Computed values

Calculations on NaGeCl3 [P213] with hybrid DFT (HSE06) yield a theoretical band gap of 4.68 eV.
Calculations on Ca3PbN [Pm-3m] with DFT (PBE) yield a theoretical band gap of 0.00 eV. When Ca3PbN (Pm-3m) is measured, the band gap is 0 eV (metallic, no gap).
With DFT (r2SCAN), we obtain for wolframite NiWO<sub>4</sub> a theoretical band gap of 2.07 eV. Experimentally, it has a band gap of 2.97 eV (wolframite).
Calculations on Sr<sub>3</sub>GaN<sub>3</sub> (strontium gallium nitride) [P6<sub>3</sub>/m] with hybrid DFT (HSE06) yield a theoretical band gap of 1.45 eV.